{"compound": "monoclinic AlB₃N₃P", "space_group": "Cm", "system": "uniaxially strained by -0.5% along [001]", "method": "DFT (LDA)", "N(E) within ~0.4 eV of EF [states/eV per atom]": 0.115, "energy difference ΔE with respect to the unstrained lattice [meV per atom]": 0.260, "uniaxial stress (+ tensile, − compressive) [GPa]": -1.770}
{"compound": "Pd2Au2In3Sn", "space_group": "Amm2", "method": "DFT (LDA)", "volume [A^3/atom]": 18.9}
{"compound": "antiferrodistortive SrTiO₃", "system": "-3% equibiaxial strain in (001)", "method": "PBE0", "calculated lowest direct band-gap energy E_dir [eV]": 4.325, "experimental value": "unstrained SrTiO3 (perovskite, I4/mcm): band gap 3.26 eV (single crystal, 3 K, optical absorption)"}
{"compound": "tetragonal ZnSiSb₂", "space_group": "P4/mmm", "system": "constrained to the ZnSiBi₂ lattice", "method": "DFT (LDA)", "N(E) within ~0.2 eV of EF [states/eV per atom]": 0.516}
{"compound": "tetragonal ordered RbBr₀.₅I₀.₅", "space_group": "P4/mmm", "method": "GW (G0W0@PBE)", "calculated band gap Eg [eV]": 5.20}
{"compound": "tetragonal Ba₃Zr₂S₄Te₃", "space_group": "I4mm", "system": "at a pressure of 4 GPa", "method": "DFT-PBE", "calculated band gap Eg [eV]": 0.00}
{"compound": "L12 ScIn₃", "method": "DFT-PBEsol", "N(E) within ~0.2 eV of EF [states/eV per atom]": 0.515}
{"compound": "monoclinic ReGe₂", "space_group": "C2/m", "method": "PET-MAD-S 1.6 (machine-learned potential)", "heat of formation [eV/atom]": 0.03, "experimental value": "ReGe2 (phase not stated): formation enthalpy -8.37 kJ/mol (vapor-tension measurements)"}
{"compound": "trigonal NbW₂MoSe₈", "space_group": "P3m1", "system": "-3.6% equibiaxial strain in (0001)", "method": "GFN1-xTB (tight binding)", "calculated band gap Eg [eV]": 0.00}
{"compound": "orthorhombic Nb₃Mo₃PtAl", "space_group": "Pmm2", "method": "PET-OMat-S (machine-learned potential)", "heat of formation [eV/atom]": -0.26}
{"compound": "cubic Sr₄GeBr₄", "space_group": "P4̄3m", "method": "DFT-PBEsol", "volume [A^3/atom]": 39.8}
{"compound": "Ni2Mo", "space_group": "P63/mmc", "method": "PET-OMat-S (machine-learned potential)", "GH [GPa]": 104.6, "Hill Young's modulus EH [GPa]": 272.8, "C11 [GPa]": 381.6, "C12 [GPa]": 161.3, "C13 [GPa]": 156.6, "C33 [GPa]": 372.0}